First-principles data

Compound  Symmetry  System  Functional  Result  measured
GeO2 (germanium(IV) oxide)  P21/c  in the unit cell of TiO2  MGGAC  calculated smallest direct gap 2.356 eV  unstrained GeO2 (rutile, P42/mnm): band gap = 4.68 eV (10 K, optical absorption)
C14H8S2  P21/c  at 2 GPa  DD-RSH-CAM  calculated smallest direct gap 3.991 eV  -
CSe2 (carbon diselenide)  Pbcn  -  DD-r2SCANH+SOC  calculated smallest direct gap 4.257 eV  -
C2H12B2N2  P21/c  -  r2SCAN+D4+SOC  calculated smallest direct gap 6.789 eV  -
AlIn2GaP3Sb  Pm  -  B3LYP  calculated smallest direct gap 1.511 eV  -
C16H24B2P2  P-1  pressure: 2 GPa  HISS  calculated smallest direct gap 5.237 eV; hole conductivity effective mass (directional harmonic mean) 1.653 m₀  -
gamma-trisilicon tetranitride  Fd-3m  -  HSE  calculated smallest direct gap 4.844 eV; hole conductivity effective mass (directional harmonic mean) 0.718 m₀  band gap = 5.05 eV (γ, spinel, direct)
ZnBr2 (zinc(II) bromide)  -  sheet  vdW-DF-C09  calculated smallest direct gap 3.862 eV  -
LiAgAlInS4  I-4  +0.75% [001]/[100] shear strain  SG4  calculated smallest direct gap 1.902 eV  -
tetragonal germanium disulphide  I-42d  -  HSE  calculated smallest direct gap 3.978 eV  -
ordered Ga0.4Al0.6Sb  Cm  -  r²SCAN  calculated smallest direct gap 1.245 eV  -
HfGeN2O  Cc  -  GW (G0W0 from r2SCAN)  calculated smallest direct gap 4.911 eV  -